DFT results

We ran MACE-MPA-0 (machine-learned potential) on CoCu3NiTa (R3m) and found that its shear modulus (Hill average) is 79.05 GPa, its Young's modulus (Hill average) is 208.9 GPa, its highest zone-centre vibration of the computed cell is 379.6 cm⁻¹, its energy of mixing from TaNiCu4 and TaNiCo4 in the F-43m structure is 32.16 meV/atom, its Poisson's ratio (Hill average) is 0.321 and its longitudinal speed of sound in a polycrystal is 5.239 km/s.
When Ge4PbS2SnTe4 (Cm) (biaxially strained by +3% in the (001) plane) is calculated with PET-OMAD-S (machine-learned potential), the lowest optical phonon at the zone centre (negative if imaginary) is 42.03 cm⁻¹.
When CsSbSr (P4/nmm) is calculated with PBEsol, the calculated smallest direct gap is 1.360 eV.
When Al2Co2Cu (Cm) is calculated with r2SCAN (remark: doubtful), the volume is 12.3 Å³/atom.
When Ir4SrY (F-43m) is calculated with PBEsol, the volume is 18.0 Å³/atom.
We ran LDA on CdCaTe2 (P4/mmm) and found that its volume is 28.6 Å³/atom.
We ran AM05 on B2CdO3S3Zr (P1) and found that its calculated band gap is 2.25 eV.
We ran r2SCAN on Al2GaY6Zn3 (Immm) and found that its density is 5.144 g/cm³, its mean distance to the nearest neighbour is 3.074 Å, its lattice constant a is 5.053 Å, its lattice constant b is 7.175 Å, its lattice constant c is 15.19 Å and its mean distance from Al to its 8 nearest neighbours is 3.111 Å.
We ran HSE06 on Cu2GeHgS3Te (Cm) and found that its calculated band gap is 0.94 eV.
When Ba3OSi (Imma) (under an applied pressure of 4.5 GPa) is calculated with HSE06, the calculated smallest direct gap is 0.253 eV.
When Ti6Ga2C (P4/mmm) is calculated with r2SCAN, the energy of formation is -0.55 eV/atom.
When SrSnF6 (R-3m) is calculated with PBEsol+U, the static permittivity is 17.9.
We ran r2SCAN on LiO8 (Cm) (+4.5% shear, axes [010] and [100]) (remark: doubtful: the cells may differ in a second way, such as a distortion that only some of them made, so their differences needn't come from the stated change) and found that its lowest optical phonon at the zone centre (negative if imaginary) is 50.06 cm⁻¹.
When Cu2RhTi (I4/mmm) is calculated with MACE-MPA-0 (machine-learned potential), the shear modulus (Hill average) is 69.97 GPa, the Young's modulus (Hill average) is 186.9 GPa, the elastic constant C11 is 248.1 GPa, the elastic constant C12 is 200.0 GPa, the elastic constant C13 is 138.8 GPa and the elastic constant C33 is 256.6 GPa.
We ran PBEsol on CaCuO2 (P4/mmm) and found that its lowest optical phonon at the zone centre (negative if imaginary) is 120.5 cm⁻¹.
When HfTi2GeO8 (P2/m) is calculated with DD-r2SCANH, the calculated band gap is 3.71 eV.
When scheelite LuNbO4 (I41/a) is calculated with HSE06, the calculated smallest direct gap is 5.584 eV.
We ran HSE06 on FeSn4 (I4/mmm) and found that its energy of formation is 0.33 eV/atom.
We ran HISS on Li6LuP4Y (C2/m) and found that its volume is 15.7 Å³/atom.
We ran LDA on CSi7 (Pmm2) (-2.4% uniaxial strain parallel to [010]) and found that its volume is 16.6 Å³/atom.
When β-cristobalite SiO2 (I-42d) is calculated with HSE06, the calculated smallest direct gap is 7.596 eV. Experimentally, SiO2 (P42/mnm) has an optical gap of 8.75 eV (single crystal, 290 K, optical absorption threshold).
When Cd2PbS2Te (P3m1) is calculated with rSCAN (remark: doubtful: it includes the strain energy of another functional's geometry), the energy of formation is -0.57 eV/atom.
We ran optB88-vdW on HfSi6VW (Fmm2) and found that its density of states within about 0.2 eV of the Fermi level is 0.248 states/eV per atom.
When NaSbTe2Zr2 (R-3m) is calculated with r2SCAN, the density is 5.891 g/cm³, the mean distance to the nearest neighbour is 2.966 Å, the lattice constant a is 4.168 Å, the lattice constant c is 32.74 Å and the mean distance from the Sb site to its 6 nearest neighbours is 2.872 Å.
When Li2RbSb (R-3m) is calculated with PET-MAD-S 1.6 (machine-learned potential), the lowest optical phonon at the zone centre (negative if imaginary) is 42.76 cm⁻¹, the mean lattice thermal conductivity at 300 K is 1.213 W/(m K), the lattice thermal conductivity across the c axis at 300 K is 1.633 W/(m K), the lattice thermal conductivity along the c axis at 300 K is 0.374 W/(m K) and the mean lattice thermal conductivity at 300 K with a single isotope of each element is 1.244 W/(m K).
When CsAu (Cmcm) is calculated with vdW-DF-cx, the volume is 37.2 Å³/atom. Experimentally, CsAu (Pm-3m) has a volume of 38.71 Å³/atom (diffraction).
We ran BLYP on CHf2N2Zr (P3m1) and found that its density of states within about 0.2 eV of the Fermi level is 0.279 states/eV per atom.
When Ba2Sb (Fm-3m) is calculated with r2SCAN, the calculated band gap is 0.00 eV.
When HfS (I41md) is calculated with PBEsol, the energy of formation is -1.64 eV/atom.
When Na2ZnO2 (I4/mmm) is calculated with PBEsol, the volume is 14.3 Å³/atom.
We ran r2SCAN+SOC on F6NaRbZn (P312) (remark: doubtful: a missing or small moment may come from starting with too little spin, or none) and found that its density of states within about 0.2 eV of the Fermi level is 1.222 states/eV per atom.
We ran GFN1-xTB (tight binding) on BGa3In2P6 (Pmm2) and found that its volume is 21.6 Å³/atom.